{"formula": "ZrSi3O8", "sg": "Fmm2", "case": "-1% uniaxial strain along [001]", "xc": "PET-MAD-S 1.6+D3(BJ) (machine-learned potential)", "mean atomic volume [A^3/atom]": 20.3}
{"formula": "BaNbMnBi2", "sg": "I-4m2, tetragonal", "xc": "PBEsol", "mean atomic volume [A^3/atom]": 27.0}
{"formula": "Al2SSe2", "sg": "P3m1, trigonal", "case": "pressurized to 3 GPa", "xc": "r2SCAN+rVV10", "mean atomic volume [A^3/atom]": 19.4}
{"formula": "ordered Cd0.5Zn0.5Te", "sg": "P3m1, trigonal", "case": "biaxially strained by +1.6% in the (0001) plane", "xc": "PBEsol", "mean atomic volume [A^3/atom]": 31.4}
{"formula": "Fe8Co7Pt", "sg": "P4/mmm, tetragonal", "xc": "EAM (force field)", "mean atomic volume [A^3/atom]": 11.4}
{"formula": "Hf3AlC", "sg": "Pm-3m, cubic", "xc": "rSCAN", "mean atomic volume [A^3/atom]": 17.5}
{"formula": "Co3NiSi8", "sg": "Cmmm, orthorhombic", "case": "biaxially strained by -1.6% in the (001) plane", "xc": "PBEsol", "mean atomic volume [A^3/atom]": 12.3}
{"formula": "SnGeSe2", "sg": "Pmc21", "xc": "rev-vdW-DF2", "mean atomic volume [A^3/atom]": 25.4}
{"formula": "cubic BP", "xc": "AM05", "mean atomic volume [A^3/atom]": 11.7, "measured": "volume 11.68 Å³/atom (diffraction)"}
{"formula": "CuPt-type In0.5Ga0.5As", "case": "biaxially strained by -0.5% in the (0001) plane", "xc": "PET-OMAD-S (machine-learned potential)", "mean atomic volume [A^3/atom]": 25.3}
{"formula": "TiTa2NbC4", "sg": "R3m, rhombohedral", "xc": "PBEsol", "mean atomic volume [A^3/atom]": 10.7}
{"formula": "In3GaAs3Bi", "sg": "Amm2, orthorhombic", "xc": "PW91", "mean atomic volume [A^3/atom]": 30.4}
{"formula": "lanarkite-type Pb2MoO5", "xc": "PET-OMat-S (machine-learned potential)", "mean atomic volume [A^3/atom]": 18.4, "measured": "volume 16.98 Å³/atom (diffraction)"}
{"formula": "ordered YNi4Ga0.5Al0.5", "sg": "Cmmm, orthorhombic", "case": "biaxially strained by +1% in the (010) plane", "xc": "PET-OMat-S (machine-learned potential)", "mean atomic volume [A^3/atom]": 14.2}
{"formula": "FeAs4", "sg": "C2/c, monoclinic", "xc": "PBEsol", "mean atomic volume [A^3/atom]": 17.9}
{"formula": "ordered GaSb0.75As0.25", "sg": "P-43m, cubic", "case": "+1% axial strain in the [001] direction", "xc": "PBEsol", "mean atomic volume [A^3/atom]": 27.2}
{"formula": "In4NPAs2", "sg": "R3m, rhombohedral", "xc": "r2SCAN", "mean atomic volume [A^3/atom]": 24.4}
{"formula": "cubic perovskite PbSnO3", "xc": "PBEsol", "mean atomic volume [A^3/atom]": 13.6, "measured": "PbSnO3 (Fd-3m): volume 15.39 Å³/atom (diffraction)"}
{"formula": "PbZrO3", "sg": "Amm2, orthorhombic", "xc": "SevenNet-0 (machine-learned potential)", "mean atomic volume [A^3/atom]": 15.2, "measured": "volume 14.36 Å³/atom (diffraction)"}
{"formula": "Ta2NbWRu4", "sg": "P4mm, tetragonal", "case": "pressurized to 4 GPa", "xc": "r2SCAN", "mean atomic volume [A^3/atom]": 15.4}
{"formula": "bcc W", "xc": "rVV10", "mean atomic volume [A^3/atom]": 16.5, "measured": "volume 15.85 Å³/atom (diffraction)"}
{"formula": "wurtzite CdO", "case": "biaxially strained by -1% in the (0001) plane", "xc": "PBEsol", "mean atomic volume [A^3/atom]": 16.2, "measured": "unstrained CdO (Fm-3m): volume 12.95 Å³/atom (diffraction)"}
{"formula": "SnCuO2", "sg": "P4mm", "xc": "LDA", "mean atomic volume [A^3/atom]": 14.6}
{"formula": "HfNb3O8", "sg": "Immm, orthorhombic", "xc": "PBE", "mean atomic volume [A^3/atom]": 12.2}
{"formula": "Cu6In3Al2GaO12", "sg": "P-31m, trigonal", "case": "biaxially strained by -1% in the (0001) plane", "xc": "PBE", "mean atomic volume [A^3/atom]": 12.2}
{"formula": "RuCo2Pt2Si10", "sg": "I4mm", "case": "at 12 GPa", "xc": "PBEsol", "mean atomic volume [A^3/atom]": 13.4}
{"formula": "Ru2Co4NiPt", "sg": "P2/m, monoclinic", "case": "biaxially strained by -3% in the (010) plane", "xc": "MACE-MPA-0 (machine-learned potential)", "mean atomic volume [A^3/atom]": 12.1}
{"formula": "FeIrNi2", "sg": "Pmm2", "case": "+0.5% uniaxial strain along [010]", "xc": "PBE", "mean atomic volume [A^3/atom]": 12.1}
{"formula": "WSiC2", "sg": "P63mc", "xc": "PBE", "mean atomic volume [A^3/atom]": 11.8}
{"formula": "Rb5Fe2NiO6", "sg": "I-42d", "xc": "PBE+U", "mean atomic volume [A^3/atom]": 20.4}
{"formula": "Ca4PBiO", "sg": "I4mm", "case": "-0.5% biaxial strain in the (100) plane", "xc": "PBE", "mean atomic volume [A^3/atom]": 24.6}
{"formula": "MoTiSi2", "sg": "R-3m, rhombohedral", "xc": "LDA", "mean atomic volume [A^3/atom]": 15.2}